r²SCAN run on HfPb2 in Cmcm finished: formation energy from the elements = 0.08 eV per atom
PET-OMAD-S (machine-learned potential) run on MoN2 in P-6m2 finished: formation energy from the elements = -0.47 eV per atom
MACE-MPA-0 (machine-learned potential) run on tetragonal CrMoB in P4/mbm, superlattice with 1/1 periodicity finished: formation energy from the elements = -0.31 eV per atom
MACE-MPA-0 (machine-learned potential) run on Sr3CaAg2Sb2 in P-4m2 finished: formation energy from the elements = -0.69 eV per atom
DFT-LDA run on monoclinic Sc3CuPt in P2/m, superlattice with 1/1 periodicity (remark: doubtful: it includes the strain energy of another functional's geometry) finished: formation energy from the elements = -0.55 eV per atom
r²SCAN run on orthorhombic AlGaSSe2 in Imm2, superlattice with 1/1 periodicity finished: formation energy from the elements = -0.88 eV per atom
GGA-PBEsol run on tetragonal HgGeSb2 in I-42d finished: formation energy from the elements = 0.09 eV per atom
GGA-PBEsol run on orthorhombic Fe4CoIr7 in Cmmm (remark: not the ground state) finished: formation energy from the elements = 0.00 eV per atom
GGA-PBEsol run on hexagonal U2CuAuSn2 in P-6m2, superlattice with 1/1 periodicity finished: formation energy from the elements = -0.09 eV per atom
r²SCAN+rVV10 run on tetragonal MnSnNi6 in P4/mmm, superlattice with 1/1 periodicity (remark: doubtful) finished: formation energy from the elements = -0.17 eV per atom
GGA-PBEsol run on orthorhombic TaCuNiPd in Pmm2, superlattice with 2/2 periodicity finished: formation energy from the elements = -0.23 eV per atom
RPA@r²SCAN run on NbIrSi in F-43m finished: formation energy from the elements = -0.70 eV per atom
MACE-MPA-0 (machine-learned potential) run on tetragonal SrMg2InO in P4/mmm finished: formation energy from the elements = -1.05 eV per atom
r²SCAN run on NaCl-type stannous telluride finished: formation energy from the elements = -0.26 eV per atom; vs measured: formation enthalpy -59.4 kJ/mol, or -0.308 eV/atom
GGA-PBEsol run on MgLa2CoCd in P4/mmm finished: formation energy from the elements = -0.16 eV per atom
optB88-vdW run on monoclinic CoPdPt6Si4 in Pm (remark: doubtful: it includes the strain energy of another functional's geometry) finished: formation energy from the elements = -0.50 eV per atom
HSE run on C15 NbCr2 in Fd-3m (remark: doubtful: it includes the strain energy of another functional's geometry) finished: formation energy from the elements = 0.72 eV per atom; vs measured: formation enthalpy -5 kcal/mol (298 K)
MACE-MPA-0 (machine-learned potential) run on trigonal YLu in P-3m1, superlattice with 4/4 periodicity finished: formation energy from the elements = 0.01 eV per atom
WC run on monoclinic Mg4Y6AlZn in P2/c, superlattice with 2/2 periodicity (remark: doubtful: it includes the strain energy of another functional's geometry) finished: formation energy from the elements = -0.19 eV per atom
r²SCAN run on rhombohedral Ti2Ta2Ru2Co3Ni3 in R3m, superlattice with 2/2 periodicity finished: formation energy from the elements = -0.19 eV per atom
DFT-LDA run on rhombohedral InBiTeSe in R3m, superlattice with 1/1 periodicity finished: formation energy from the elements = -0.30 eV per atom
RPA@r²SCAN run on tetragonal germanium monophosphide finished: formation energy from the elements = 0.09 eV per atom; vs measured: GeP (C2/m): formation enthalpy -21 kJ/mol (298.15 K)
GGA-PBEsol run on Hf2Sn2S2Se5Te in P3m1, 2 + 2 superlattice (remark: doubtful: it includes the strain energy of another functional's geometry) finished: formation energy from the elements = -0.81 eV per atom
MACE-MPA-0 (machine-learned potential) run on In2Ga2PN2Sb in P-4, 2 + 2 superlattice finished: formation energy from the elements = -0.02 eV per atom
HSE run on cubic V6PdPt in Pm-3, superlattice with 1/1 periodicity finished: formation energy from the elements = -0.35 eV per atom
PET-OMat-S+D3(BJ) (machine-learned potential) run on hexagonal bismuth selenide iodide in P63mc finished: formation energy from the elements = -0.57 eV per atom; vs measured: BiSeI (Pnma): formation enthalpy -102.7 kJ/mol (powder, 298 K, EMF of concentration cells)
r²SCAN+rVV10 run on tetragonal Cr4BC in P4/mbm, superlattice with 2/2 periodicity finished: formation energy from the elements = -0.05 eV per atom
rVV10 run on HfLi2Au2Hg in Cm (remark: doubtful: it includes the strain energy of another functional's geometry) finished: formation energy from the elements = -0.34 eV per atom
vdW-DF2 run on rhombohedral Sc2SbS in R-3m (remark: doubtful: it includes the strain energy of another functional's geometry) finished: formation energy from the elements = -1.37 eV per atom
HSE run on CaLaCu2Si4 in Amm2 finished: formation energy from the elements = -0.50 eV per atom
DFT-LDA run on tetragonal RhAuIn4 in P4/mmm (remark: doubtful: it includes the strain energy of another functional's geometry) finished: formation energy from the elements = -0.29 eV per atom
GGA-PBEsol run on orthorhombic CrHfTaC3 in Imm2 finished: formation energy from the elements = -0.45 eV per atom